| compound | space group | case | method | remark | result | expt. |
|---|---|---|---|---|---|---|
| Mg2PtO4 | Imma | neutral O vacancy (next to 2 Mg and 2 Pt), 28-atom cell | LDA | - | mean outward shift of the defect site's first shell of neighbours -0.007 Å; largest shift of a host atom 0.100 Å | - |
| Zn4S3Se | P3m1 | (11-20) surface, 5.7 Å film | r²SCAN | - | mean distance to the nearest neighbour 2.289 Å; distance between the film's outermost nuclei 4.333 Å; shortest distance between two atoms 2.241 Å | - |
| Bi<sub>2</sub>Sb<sub>2</sub>STe<sub>5</sub> | Pm, no. 6 | nanosheet, layer count 3 | PBE+D3 | - | theoretical smallest direct gap 0.306 eV | - |
| LuCu5 | F-43m | neutral Cu vacancy (16-fold site), 24-atom cell, Lu-rich | PET-OMat-S (machine-learned potential) | - | formation energy 0.88 eV | - |
| hafnium dioxide (1 0 0) | P4<sub>2</sub>/nmc, no. 137 | film 3.5 angstroms in thickness | LDA | - | ionization energy 6.38 eV | - |
| TaWMo2P4 | Pmm2 | As_P center (next to 2 Mo and 4 W), with 25% arsenic and -0.8% equibiaxial strain parallel to (001) in the ordered crystal's frame | r²SCAN+rVV10 | - | density of states within about 0.4 eV of the Fermi level 0.348 states/eV per atom | - |
| ZnCdSeTe | R3m, no. 160 | neutral Se<sub>Te</sub>, 28-atom host supercell, chemical potentials taken from the elemental phases | PET-OMat-S+D3(BJ) (machine-learned potential) | - | formation energy -0.38 eV | - |
| HfZrN2 | P4/nmm | Sn substituting for Hf (site 1 of 2), 25% Sn | GGA-PBEsol | - | density of states within about 0.4 eV of the Fermi level 0.274 states/eV per atom | - |
| iron palladium | P6<sub>3</sub>/mmc, no. 194 | neutral V<sub>Pd</sub>, 36 atoms per supercell | GGA-PBEsol | - | density of states within about 0.4 eV of the Fermi level 0.995 states/eV per atom; spin polarisation near the Fermi level -62.66 %; net spin moment of the cell 56.95 μB; largest spin moment on one atom 2.882 μB | - |
| TiTaNbC3 | I4mm | neutral Ti vacancy, 30-atom cell | GGA-PBEsol | - | mean outward shift of the defect site's first shell of neighbours 0.059 Å; largest shift of a host atom 0.076 Å | - |
| MoWS<sub>2</sub>Se<sub>2</sub> | Cm, no. 8 | nanosheet, layer count 2 | MACE-MPA-0+D3(BJ) (machine-learned potential) | - | cleavage energy 0.51 J/m² | - |
| chalcopyrite magnesium silicon arsenide | - | neutral H<sub>i</sub>, 32 atoms per supercell | optB88-vdW | - | theoretical widest gap near the Fermi level 1.329 eV; theoretical gap between filled and empty levels 0.000 eV | undoped MgSiAs2 (I-42d): optical gap = 1.83 eV (at an unstated temperature) |
| half-Heusler SnCuMg (1 1 0) | - | film 6.5 angstroms in thickness | PET-MAD-S 1.6 (machine-learned potential) | - | surface energy 1.08 J/m² | - |
| SnSiO<sub>4</sub> | C2, no. 5 | - | r²SCAN+rVV10 | doubtful: it includes the strain energy of another functional's geometry | formation energy -2.25 eV per atom | - |
| HfGe<sub>2</sub>SiO<sub>8</sub> | Pm, no. 6 | - | MACE-MPA-0 (machine-learned potential) | - | volume 10.0 Å³ per atom | - |
| GaInS<sub>2</sub> | R3m, no. 160 | nanosheet, layer count 3 | HSE | doubtful | electron affinity 3.83 eV | - |
| ZnMg<sub>3</sub>O<sub>4</sub> | P2/m, no. 10 | Ga<sub>Zn</sub>, 1 out of 4 | LAK | doubtful: it includes the strain energy of another functional's geometry | substitution energy 2.08 eV | - |
| L21 InCo<sub>2</sub>Fe (1 1 0) | - | film 6.2 angstroms in thickness | GGA-PBEsol | - | mean distance to the nearest neighbour 2.472 Å; distance between the film's outermost nuclei 4.887 Å; shortest distance between two atoms 2.440 Å | - |
| GeBi<sub>2</sub>S<sub>2</sub>Te<sub>2</sub> | R3m, no. 160 | nanosheet, layer count 2 | r²SCAN+rVV10 | doubtful | electron affinity 5.31 eV | - |
| Hf4ZrTi2IrSi8 | Pm | - | PET-OMat-S (machine-learned potential) | - | formation energy -0.71 eV per atom | - |
| NbVO<sub>4</sub> (1 0 0) | Imm2, no. 44 | film 4.0 angstroms in thickness | GGA-PBE | - | surface energy 0.38 J/m² | - |
| ZrAl | P4/mmm | - | GGA-PBEsol | - | resistivity times mean free path, ρλ (along c) 12.65 10⁻¹⁶ Ω m² | - |
| AuPb2Sn2 | Aea2 | (100) surface, 6.9 Å film | GGA-PBEsol | - | theoretical band gap 0.00 eV | - |
| carborundum (10-10) | P6<sub>3</sub>/mmc, no. 194 | film 9.9 angstroms in thickness | GGA-PBE | doubtful: it includes the strain energy of another functional's geometry | surface energy 3.02 J/m² | SiC (hexagonal, P63mc): mean surface energy = 3 J/m² |